Computed values

Compound  Symmetry  System  Method  Theoretical band gap [eV]  experimental value
tetragonal TlRbCs<sub>2</sub>Cl<sub>4</sub>  I4/mmm, No. 139  uniaxially strained by -2% along [001]  PBEsol+D3(BJ)  3.80  -
tetragonal SnPd<sub>3</sub>  I4/mmm, No. 139  at the lattice parameters of Ni<sub>3</sub>Sn  HSE06 hybrid DFT  0.00  -
trigonal Ga<sub>2</sub>Ni<sub>2</sub>MgLa  P-3m1, No. 164  pressure: 9 GPa  r²SCAN+rVV10  0.00  -
cubic Rb<sub>3</sub>AsSe<sub>4</sub>  I-43m, No. 217  -  HSE06 hybrid DFT  2.51  -
orthorhombic Bi<sub>2</sub>CdBa<sub>2</sub>  Cmc2<sub>1</sub>, No. 36  -  HSE06 hybrid DFT  0.44  -
hexagonal NiNbAs  P-62m, No. 189  at the lattice parameters of MoNiAs  HSE06 hybrid DFT  0.00  -
tetragonal MgBaAsF  P4/nmm, No. 129  -  r2SCAN meta-GGA  1.96  -
H6O2ICl  R3m  -2% biaxial strain in the (0001) plane  HSE06+D3  5.60  -
monoclinic CdPb<sub>5</sub>Se<sub>6</sub>  C2/m, No. 12  -  LAK  1.36  -
tetragonal NiYSiN  P4/nmm, No. 129  -  DFT (PBEsol)  0.00  -
rhombohedral Zn<sub>2</sub>BeCdS<sub>4</sub>  R3m, No. 160  at the lattice parameters of MgBeZn<sub>2</sub>S<sub>4</sub>  HSE06 hybrid DFT  3.06  -
powellite (calcium molybdate)  -  uniaxially strained by -1.5% along [110]  DFT (PBEsol)  3.33  unstrained CaMoO4 (tetragonal scheelite, I41/a): band gap = 3.79 eV (powder, UV-vis diffuse reflectance)
orthorhombic AlGa<sub>3</sub>N<sub>2</sub>As<sub>2</sub>  Cmm2, No. 35  -  revTPSS  0.00  -
Ba2ZnSeO6  Fm-3m  +2.4% biaxial strain in the (001) plane  B1WC  1.27  -
hexagonal SiGe  P-6m2, No. 187  biaxial ε<sub>∥</sub> = +1%, (0001) plane  PBE0-1/3  2.06  Si0.5Ge0.5 (alloy, amorphous): optical gap = 1.45 eV (film, hydrogenated a-Si,Ge:H, about 50 at.% Ge, glow discharge, Tauc plot)
rhombohedral AlKSbH  R3m, No. 160  (0001)-plane biaxial strain: +2%, cell clamped out of plane  HSE06 hybrid DFT  2.39  -